Simulation summary

At the rigid-ion Morse (force field) level, Sn3GeO8 (space group Cmmm) shows a volume of 11 Å³ per atom.

At the Stillinger-Weber (force field) level, orthorhombic Zn3S2Se (space group C222) (-1.2% uniaxial strain along [010]) (remark: doubtful: it relaxed to a cell whose proportions differ from the given one's by over 8%) shows a volume of 19 Å³ per atom.

In the lab, GaAs (F-43m) shows a volume of 22.59 Å³/atom (diffraction). At the optB88-vdW level, zinc-blende GaAs (space group F-43m) shows a volume of 24 Å³ per atom.

Experiment gives Sn (I41/amd) a volume of 27.06 Å³/atom (298 K, diffraction). At the GFN1-xTB (tight binding) level, hexagonal tin (space group P63/mmc) shows a volume of 34 Å³ per atom.

According to LDA, trigonal SnPtS4 (space group P3m1) (-0.8% biaxial strain in the (0001) plane) has a volume of 20 Å³ per atom.

According to PET-OMat-S (machine-learned potential), rhombohedral CrFeCo4Ge2 (space group R-3m) (-1% biaxial strain in the (0001) plane) has a volume of 12 Å³ per atom.

According to SevenNet-0+D3(BJ) (machine-learned potential), monoclinic Mg2Zn3CdO6 (space group Cm) (+3% uniaxial strain along [010]) has a volume of 13 Å³ per atom.

When CrSi2 (P6422) at ambient pressure is measured, the volume is 12.02 Å³/atom (diffraction). At the PBE level, C40 chromium disilicide (at 4.5 GPa) shows a volume of 12 Å³ per atom.